Task: estimate the PBEsol result for the (100) face of orthorhombic ytterbium nickel carbide (YbNiC2) [Amm2, no. 38].
Answer: surface formation energy 1.82 J/m^2

Q: What does r2SCAN give for hexagonal Fe-Ga-Sn compound Fe3Ga2Sn [P-6m2, no. 187]?
A: The E_form is -0.07 eV atom⁻¹.

Task: estimate the r2SCAN+rVV10 result for BPH6 [R3].
Answer: density 1.05 g/cm3, energy above the convex hull of competing phases 36 meV per atom and cohesion energy 3.08 eV atom⁻¹

Q: What does r2SCAN give for monoclinic Os8Al4Ge3Si6(001) surface [Cc, no. 9] (remark: may be polar)?
A: The surface formation energy is 1.94 J/m^2.

Q: What does r2SCAN give for ZnSc8Ti9N18 [P-31m]?
A: The average volume per atom is 10.2 Å^3/atom.

Task: estimate the BEEF-vdW result for perovskite CaNbO3 (compare: mixture).
Answer: formation energy calculated with the BEEF-vdW functional -2.826 eV atom⁻¹, BEEF-vdW ensemble spread in E_form 0.317 eV atom⁻¹, ensemble error estimate for the energy with respect to the mixture of competing phases 36 meV per atom and ensemble fraction with E < E(competing-phase mixture) 4 %

Experiment gives IrSn (P63/mmc) a volume of 19.05 Å³/atom (diffraction).
Task: estimate the r2SCAN result for hexagonal Ir-Sn compound IrSn [P-62m, no. 189].
Answer: average volume per atom 19.9 Å^3/atom

Q: What does r2SCAN+U give for orthorhombic ordered Hf0.5Ti0.5O2 [Cmmm, no. 65]?
A: The modulus of rigidity (G) is 114 GPa and the Young's modulus of elasticity is 294 GPa.

Q: What does r2SCAN+rVV10 give for the (20-1) face of monoclinic cesium tantalum antimonide (Cs3TaSb8) [C2, no. 5] (remark: may be polar)?
A: The surface formation energy is 0.21 J/m^2.

Q: What does linear response in r2SCAN give for monoclinic scandium zirconium nitride (Sc3ZrN3) [Cm, no. 8] (spin-orbit: if heavy)?
A: The r2SCAN e-ph coupling parameter λ (incl. SOC correction, if any) is 0.51.

Task: estimate the rev-vdW-DF2 result for monoclinic Bi2PTe3IBr2 [Cm, no. 8].
Answer: total magnetic moment per atom 0.00 μB/atom

Q: What does r2SCAN give for tetragonal ZrGe2O6 [P42/mnm, no. 136]?
A: The calculated E_gap is 3.24 eV.

Task: estimate the r2SCAN's bands fitted to HSE06's (with spin-orbit coupling) result for tetragonal Li2BaSiTe4 [I-42m, no. 121] (temperature: 300, bands: hse06, doping: 19).
Answer: HSE06+SOC band gap of the bands used (negative for band overlap) 1.34 eV

Task: estimate the r2SCAN result for CdPt3O7 [R-3].
Answer: modulus of rigidity (G) 25 GPa and Young's modulus of elasticity 68 GPa

Q: What does r2SCAN+U give for orthorhombic titanium vanadium oxide (TiVO3) [Pna21, no. 33]?
A: The bulk modulus B is 143 GPa.

Q: What does r2SCAN+U give for trigonal calcium uranium fluoride (CaUF6) [P31m, no. 157] (remark: the magnetic order is undecided)?
A: The total magnetic moment per atom is 0.25 μB/atom.

Q: What does r2SCAN give for orthorhombic Au-Be compound Au2Be3 [Cmcm, no. 63]?
A: The E_form is -0.09 eV atom⁻¹.

Q: What does r2SCAN+rVV10 give for cubic Zr-Ru-Os-Sn compound ZrRuOsSn [F-43m, no. 216]?
A: The average volume per atom is 16.7 Å^3/atom.

Q: What does r2SCAN+U give for CuO [C2/c] (temperature: 100) (remark: without scattering by spins)?
A: The lattice thermal conductivity along the most conductive direction at 100 K (BTE, r2SCAN+U) is 353.43 W/mK, the average κ_L at 100 K without isotope scattering (r2SCAN+U, phonon BTE) is 311.99 W/mK, the κ_L along a at 100 K (BTE, r2SCAN+U) is 347.67 W/mK, the lattice thermal conductivity along the b axis at 100 K (BTE, r2SCAN+U) is 259.62 W/mK and the r²SCAN+U Boltzmann transport lattice thermal conductivity κ_lat along [001] at 100 K is 174.66 W/mK.

Q: What does HSE06 give for LiIn4AlS8 [F-43m]?
A: The calculated E_gap is 2.12 eV.

Task: estimate the r2SCAN result for tetragonal indium tungsten oxide (In3W5O15) [P4/mbm, no. 127].
Answer: optical transmission window width above the lowest-energy plasmon 0.00 eV, width of the photon-energy interval showing hyperbolic behaviour 0.00 eV, C* value in CIELAB colour space 10, L* 43, a* 1 and b* color value (+ yellow, − blue) -10

Q: What does HSE06 give for tetragonal Ti3Po2O10 [P-4m2, no. 115]?
A: The calculated direct band gap is 2.80 eV, the calculated band gap in the presence of spin-orbit coupling is 1.90 eV, the density is 6.96 g/cm3 and the energy above the convex hull of competing phases is 212 meV per atom.

Q: What does an optimally tuned hybrid with spin-orbit coupling give for CdIn3AsSe4 [R3m]?
A: The calculated E_gap is 1.96 eV.

Q: What does r2SCAN+rVV10 give for tetragonal cesium barium phosphide (CsBaP) [P4/nmm, no. 129]?
A: The bulk modulus B is 17 GPa.